wolframite-type MgWO4 / r2SCAN+D4 / total (electronic + ionic) dielectric constant 13.2 [expt.: static permittivity 18 (298 K, component eps11, 5-500 kHz)]
cubic CsPbCl3 / SCAN / incompressibility 25 GPa [expt.: bulk modulus 20.5 GPa (cubic perovskite, single crystal, 323 K, adiabatic, Hill average from single-crystal elastic constants, ultrasonic pulse)]
rocksalt CaO (No. 225) / r2SCAN+rVV10 / elastic stiffness coefficient c33 242 GPa / elastic stiffness coefficient c44 79.3 GPa / elastic stiffness coefficient c66 79.3 GPa [expt.: C44 80.6 GPa (cubic)]
BiMnO3 (C2/c) / AM05 / spin contribution to the Mn magnetic moment 3.32 Bohr magnetons [expt.: BiMnO3 (monoclinic perovskite, C2): ordered moment 3.2 μB (for Mn, 20 K, neutron powder diffraction)]
defect stannite HgIn2Te4 / r2SCAN0 (remark: of the electrons alone, at long wavelengths) / refractive index (RI) 2.84 / optical birefringence 0.000228
A15 V3Ge (Pm-3n) / RPBE / volume 13.8 Å³ per atom [expt.: volume 13.61 Å³/atom (diffraction)]
InCl3 (No. 12) / PBE / cell length a 6.589 Å / length of lattice vector b 11.408 Å / lattice parameter c 7.164 Å / β 106.66 deg [expt.: a = 6.415, b = 11.09, c = 6.292 Å (229.99 K, X-ray diffraction, on the paper's own axes)]
scacchite (MnCl2) / r2SCAN / volume 23.8 Å³ per atom
CePO4 (No. 14) / r2SCANh / calculated band gap 2.97 eV
LaAl (No. 63) / PBE+D3 / volume 25.4 Å³ per atom
skutterudite IrAs3 / r2SCAN / crystal cohesive energy 4.42 eV atom⁻¹
huntite-type GdFe3(BO3)4 / BEEF-vdW / cell length a 9.669 Å / lattice parameter c 7.731 Å [expt.: a = 9.52, c = 7.544 Å (297 K, diffraction)]